## KNaC2 (Pnma), (010) surface, 10.9 Å film
r2SCAN+D3(BJ)-ATM results
electron affinity: 0.75 eV

## ZrTi2Pt9 (P4/mmm, No. 123), substitutional chromium impurity at the titanium site, 1/4 substitution
PET-OMat-S (machine-learned potential) results
substitution energy: 2.31 eV

## CaAu2Ge2 (I4/mmm, No. 139), substitutional arsenic impurity at the germanium site, 1/10 substitution
PBEsol results
substitution energy: 0.08 eV

## Sc3Zn7Ga2 (C2/m), (100) surface, 4.2 Å film
HSE06 results
remark: doubtful
work function: 3.89 eV

## titanium monoselenide (TiSe) (P-6m2, No. 187), (11-20) face, film 11.8 angstroms in thickness
r2SCAN results
density of states within about 0.2 eV of the Fermi level: 0.484 states/eV per atom

## iron phosphate (FePO4) (P-1, No. 2)
r2SCAN results
largest spin moment on one atom: 3.971 μB
observed: FePO4 (Pnma): ordered moment 4.15 μB (for Fe, at 2 K, by neutron diffraction, on a powder)

## CsPtF6 (R-3m), (11-20) surface, 4.0 Å film
r2SCAN results
mean distance to the nearest neighbour: 2.042 Å
distance between the film's outermost nuclei: 2.635 Å
shortest distance between two atoms: 1.892 Å

## FeIr6Ga5 (C2/m), Pd substituting for Ir (next to 1 Fe and 7 Ga), 1 in 12
r2SCAN results
density of states within about 0.4 eV of the Fermi level: 0.337 states/eV per atom
spin polarisation near the Fermi level: -17.47 %
net spin moment of the cell: 8.406 μB
largest spin moment on one atom: 3.404 μB